DFT results

formula  symmetry  case  method  remark  result  experimental value
PbZrO₃  Imma, No. 74  Ga incorporated on the Pb sublattice (GaPb), 1 in 8  r2SCAN  doubtful: differences from other cells or methods may come from unequal k-meshes, smearings or other settings  largest on-site spin moment 0.167 Bohr magnetons  -
ScCu₂InO₄  R3̄m, No. 166  neutral Cu-on-Sc antisite (CuSc), 32-atom cell  LAK  -  largest on-site spin moment 0.814 Bohr magnetons  -
TiCo₂Sn (110) surface  P4/mmm, No. 123  4.3 Å film  LDA  -  largest on-site spin moment 0.000 Bohr magnetons  -
Cs2MnBr6  -  (111) film, about 12 Å thick (on the ordered crystal's own axes), with Tl for the outermost Cs  LDA+U  -  largest on-site spin moment 3.462 Bohr magnetons  -
Cs₂VF₄ (100) surface  I4/mmm, No. 139  8.5 Å film  HSE03  not the ground state  largest on-site spin moment 2.434 Bohr magnetons  -
Mg₄NiO₅  C2/m, No. 12  -  LDA  -  largest on-site spin moment 1.501 Bohr magnetons  -
Cr₂TeO₆ (001) surface  P4₂/mnm, No. 136  4.6 Å film  PBEsol  -  largest on-site spin moment 1.637 Bohr magnetons  -
CuAgBiF₈  Cm, No. 8  -  HSE06+D3(BJ)  -  largest on-site spin moment 0.803 Bohr magnetons  -
Cs₂MnF₅  P4/mmm, No. 123  -  PBEsol+U  not the ground state  largest on-site spin moment 3.475 Bohr magnetons  -
Fe₂PdNi (100) surface  I4/mmm, No. 139  9.0 Å film  HSEsol  -  largest on-site spin moment 3.413 Bohr magnetons  -
half-Heusler TiPtGe  F-43m  Lu substituting for Pt, 12.5% Lu  BLYP  doubtful: the cells may differ in a second way, such as a distortion that only some of them made, so their differences needn't come from the stated change  largest on-site spin moment 1.167 Bohr magnetons  -
orthorhombic MgGeN₂  -  W incorporated on the Mg sublattice (WMg), 1 in 8  PBEsol0  doubtful: differences from other cells or methods may come from unequal k-meshes, smearings or other settings  largest on-site spin moment 0.863 Bohr magnetons  -
NiVO4  C2/c  (110) surface, 13.6 Å film  r2SCAN  -  largest on-site spin moment 1.536 Bohr magnetons  -
YCuMnTe₃  Cmcm, No. 63  -  HSE06  -  largest on-site spin moment 4.515 Bohr magnetons  -
Ba₂FeNbO₆  Fm3̄m, No. 225  -  vdW-DF2  not the ground state  largest on-site spin moment 3.940 Bohr magnetons  -
CsMnBiCl₆  P312, No. 149  neutral Cl monovacancy (VCl), 27-atom cell  LDA  -  largest on-site spin moment 4.768 Bohr magnetons  -
NpIn₃  Pm3̄m, No. 221  -  SOGGA11  -  largest on-site spin moment 3.954 Bohr magnetons  ordered moment 1.5 μB (for Np, 4 K, Mössbauer spectroscopy)
RbTiSe₂ (001) surface  C2/c, No. 15  11.0 Å film  PBEsol  -  largest on-site spin moment 0.789 Bohr magnetons  -
U₂PdS₄  Fdd2, No. 43  -  PBEsol+SOC  doubtful: the moment doesn't fit the electron count, so bands are partly filled on this k-mesh  largest on-site spin moment 1.615 Bohr magnetons; maximum absolute m_orb over all atomic sites 2.099 Bohr magnetons  -
ErTl  Pm3̄m, No. 221  Pb incorporated on the Tl sublattice (PbTl), 1 in 16  PBEsol  doubtful  largest on-site spin moment 2.421 Bohr magnetons  -
CsCoF3  P63/mmc  -  r2SCAN  -  largest on-site spin moment 2.671 Bohr magnetons  -
MgCrP2O7  C2  -  r2SCAN  -  largest on-site spin moment 3.382 Bohr magnetons  -
Pt₂NiCu₃  -  (001)-cut slab, about 11 Å thick (on the ordered crystal's own axes), with Co for the outermost Cu  PBEsol  -  largest on-site spin moment 2.022 Bohr magnetons  -
Na₂AcBiSe₄  P2/m, No. 10  neutral Na-on-Bi antisite (NaBi), 32-atom cell  r2SCAN  -  largest on-site spin moment 0.000 Bohr magnetons  -